{"formula": "PbSi3C2Ge2", "sg": "P3m1", "xc": "PBE", "remark": "doubtful: it includes the strain energy of another functional's geometry", "ΔE_f [eV atom⁻¹]": 0.2}
{"formula": "CoPtTe2", "sg": "P-3m1", "xc": "PBE", "mass per unit volume [g/cm³]": 10.62, "nearest-neighbor distance averaged over all atoms [Å]": 2.678, "a-axis lattice constant [Å]": 4.107, "c [Å]": 5.450, "mean distance d_avg of the 8 nearest atoms from the Co site [Å]": 2.678}
{"formula": "CdSnO3", "sg": "C2/m", "xc": "PBE", "remark": "doubtful", "hole effective mass (harmonic mean over directions) [m0]": 4.073}
{"formula": "C14 Laves phase TiFe2", "sg": "P63/mmc", "xc": "PBEsol", "a-axis lattice constant [Å]": 4.635, "c [Å]": 7.627, "mass per unit volume [g/cm³]": 7.470, "nearest-neighbor distance averaged over all atoms [Å]": 2.425, "shortest Ti nearest-neighbour distance [Å]": 2.713, "distance from Ti to its farthest first-shell neighbor [Å]": 2.854, "experiment": "a = 4.785, c = 7.799 Å (C14)"}
{"formula": "GaIn2BP4", "sg": "Pm", "case": "sheared by +1.5% between the [010] and [001] axes", "xc": "PBE", "remark": "doubtful: the gap is so narrow that the bands may be inverted", "hole effective mass (harmonic mean over directions) [m0]": 0.175}
{"formula": "LaYTa2O8", "sg": "P2", "case": "+1.5% shear strain between [010] and [100]", "xc": "PBE", "hole effective mass (harmonic mean over directions) [m0]": 2.342, "strain-induced change in total energy [meV per atom]": 0.537, "shearing stress [GPa]": 0.854}
{"formula": "InAl4PN6", "sg": "P3m1", "xc": "PET-OMat-S (machine-learned potential)", "lowest ω_opt(Γ) (< 0 if imaginary) [cm^-1]": -239.9}
{"formula": "WS2", "sg": "P6_3/mmc", "xc": "LDA", "V/N [A^3/atom]": 17, "experiment": "volume 17.68 Å³/atom (diffraction)"}
{"formula": "CoAl2", "sg": "P-3m1", "case": "at 4 GPa", "xc": "EAM (force field)", "remark": "without LO-TO splitting", "highest optical phonon frequency at Γ [cm^-1]": 381}
{"formula": "ScAl3N4", "sg": "Cm", "case": "biaxial ε_∥ = -1%, (100) plane", "xc": "PBE", "hole effective mass (harmonic mean over directions) [m0]": 3.350, "strain-induced change in total energy [meV per atom]": 2.443, "average in-plane stress (tensile positive) [GPa]": -3.341}
{"formula": "InAlN2", "sg": "Cm", "case": "biaxial ε_∥ = +2.4%, (100) plane", "xc": "r²SCAN", "strain-induced change in total energy [meV per atom]": 14.92, "average in-plane stress (tensile positive) [GPa]": 7.624}
{"formula": "Mo2CoS4", "sg": "C2/m", "case": "+2% (010) biaxial strain, out-of-plane dimension fixed", "xc": "GFN1-xTB (tight binding)", "electronic density of states near the Fermi level (within about 0.2 eV) [states/eV per atom]": 0.765, "strain-induced change in total energy [meV per atom]": 9.375, "average in-plane stress (tensile positive) [GPa]": 4.347}